Simulation summary

Task: estimate the DFT (r2SCAN) result for Fr2AsOF5 (I4mm).
Answer: lattice constant a 6.383 Å, lattice constant c 9.622 Å, density 5.354 g/cm³, mean distance to the nearest neighbour 2.096 Å and mean distance from F to its nearest neighbour 1.810 Å

Q: What does DFT (r2SCAN) give for SiGe4C (P3m1) (uniaxial strain ε = +1.5% along [1-100])?
A: The lattice constant a is 3.787 Å, the lattice constant c is 9.216 Å, the density is 4.844 g/cm³, the mean distance to the nearest neighbour is 2.209 Å, the shortest distance from C to its first shell of neighbours is 1.987 Å and the longest distance from C to its first shell of neighbours is 2.286 Å.

Task: estimate the DFT (r2SCAN) result for ditantalum pentoxide (Cmmm) (+1.6% equibiaxial strain in (010)).
Answer: lattice constant a 3.900 Å, lattice constant b 12.91 Å, lattice constant c 3.920 Å, density 7.436 g/cm³, mean distance to the nearest neighbour 1.947 Å and shortest distance from Ta to its first shell of neighbours 1.897 Å
When unstrained Ta2O5 (phase not stated) is measured, the density is 8.2 g/cm³ (given as specific gravity).

Q: What does hybrid DFT (HSE06) give for the potassium zinc antimonide KZnSb (P63/mmc)?
A: The lattice constant a is 4.548 Å, the density is 3.936 g/cm³ and the mean distance to the nearest neighbour is 2.997 Å.
Experiment gives it a = 4.54, c = 10.5 Å.

Q: What does hybrid DFT (HSE06) give for InAlSb2 (P-4m2) (-0.8% biaxial strain in the (001) plane)?
A: The lattice constant a is 4.457 Å, the lattice constant c is 12.81 Å, the density is 5.029 g/cm³, the mean distance to the nearest neighbour is 2.727 Å, the shortest distance from Al to its first shell of neighbours is 2.682 Å and the longest distance from Al to its first shell of neighbours is 2.693 Å.

Q: What does DFT (r2SCAN) give for CdZn2SSe2 (Cm)?
A: The lattice constant a is 13.44 Å, the lattice constant b is 4.021 Å, the lattice constant c is 5.743 Å, the density is 5.115 g/cm³, the mean distance to the nearest neighbour is 2.416 Å and the β of the conventional cell is 115.0 °.

Task: estimate the DFT (r2SCAN) result for the magnesium tantalum nitride MgTaN2 (R-3m).
Answer: lattice constant a 3.044 Å, lattice constant c 15.50 Å, density 9.340 g/cm³, mean distance to the nearest neighbour 2.171 Å and mean distance from Ta to its 6 nearest neighbours 2.162 Å

Q: What does DFT (r2SCAN) give for M-type LuTaO4 (C2/c) (-2.4% biaxial strain in the (001) plane)?
A: The lattice constant a is 6.751 Å, the lattice constant b is 10.57 Å, the lattice constant c is 5.032 Å, the density is 10.09 g/cm³, the mean distance to the nearest neighbour is 1.952 Å and the shortest distance from O to its first shell of neighbours is 1.856 Å.
As measured, unstrained LuTaO4 (phase not stated) has a density of 9.75 g/cm³.

Q: What does DFT (r2SCAN) give for 8H-SiC (P63mc) (at 2.5 GPa)?
A: The lattice constant a is 3.067 Å, the lattice constant c is 20.06 Å, the density is 3.259 g/cm³, the mean distance to the nearest neighbour is 1.878 Å, the shortest distance from Si to its first shell of neighbours is 1.877 Å and the longest distance from Si to its first shell of neighbours is 1.886 Å.
In the lab, SiC (8H1 (ccch stacking), P63mc) at ambient pressure shows a = 3.079, c = 20.147 Å. In the lab, SiC (α, P63mc) at ambient pressure shows a density of 3.2 g/cm³ (ceramic, sintered).

Task: estimate the hybrid DFT (HSE06) result for silver sesquioxide (Fdd2) (uniaxial strain ε = -1.5% along [001]).
Answer: lattice constant a 10.47 Å, lattice constant b 12.80 Å, lattice constant c 3.761 Å, density 6.950 g/cm³, mean distance to the nearest neighbour 1.958 Å and shortest distance from Ag to its first shell of neighbours 1.935 Å
Experiment gives Ag2O3 (Fdd2) a = 10.49, b = 12.869, c = 3.664 Å (diffraction, on the paper's own axes). Experiment gives unstrained Ag2O3 (Fdd2) a density of 7.084 g/cm³.

Task: estimate the DFT (r2SCAN) result for the indium gallium phosphide In2GaP3 (I-4m2) (-1.5% equibiaxial strain in (001)).
Answer: lattice constant a 3.998 Å, lattice constant c 17.60 Å, density 4.630 g/cm³, mean distance to the nearest neighbour 2.456 Å, shortest distance from Ga to its first shell of neighbours 2.389 Å and longest distance from Ga to its first shell of neighbours 2.389 Å

Q: What does DFT (r2SCAN) give for HfMoN (P4/nmm)?
A: The lattice constant a is 3.179 Å, the lattice constant c is 7.801 Å, the density is 12.15 g/cm³ and the mean distance to the nearest neighbour is 2.229 Å.

Task: estimate the DFT (r2SCAN) result for Sn2GeSTe2 (P3m1) (4 GPa).
Answer: lattice constant a 4.177 Å, lattice constant c 10.37 Å, density 6.329 g/cm³, mean distance to the nearest neighbour 2.851 Å, shortest distance from S to its first shell of neighbours 2.738 Å and longest distance from S to its first shell of neighbours 2.901 Å

Q: What does DFT (r2SCAN) give for lithium metavanadate (Cm)?
A: The lattice constant a is 10.86 Å, the lattice constant b is 3.121 Å, the lattice constant c is 5.027 Å, the density is 2.313 g/cm³, the mean distance to the nearest neighbour is 1.720 Å and the β of the conventional cell is 116.9 °.
Experimentally, LiVO3 (monoclinic, C2/c) has a density of 3.0005 g/cm³.

Task: estimate the DFT (r2SCAN) result for the sodium lead sulfide Na2Pb2S3 (C2/m) (uniaxial strain ε = +0.75% along [001]).
Answer: lattice constant a 14.03 Å, lattice constant b 4.300 Å, lattice constant c 7.146 Å, density 4.577 g/cm³, mean distance to the nearest neighbour 2.686 Å and shortest distance from S to its first shell of neighbours 2.671 Å

Q: What does DFT (r2SCAN) give for fluorite calcium difluoride?
A: The lattice constant a is 5.451 Å, the density is 3.202 g/cm³, the mean distance to the nearest neighbour is 2.360 Å and the mean distance from Ca to its 8 nearest neighbours is 2.360 Å.
Experimentally, it has a = 5.45 Å and a density of 3.18 g/cm³ (cubic, 293 K).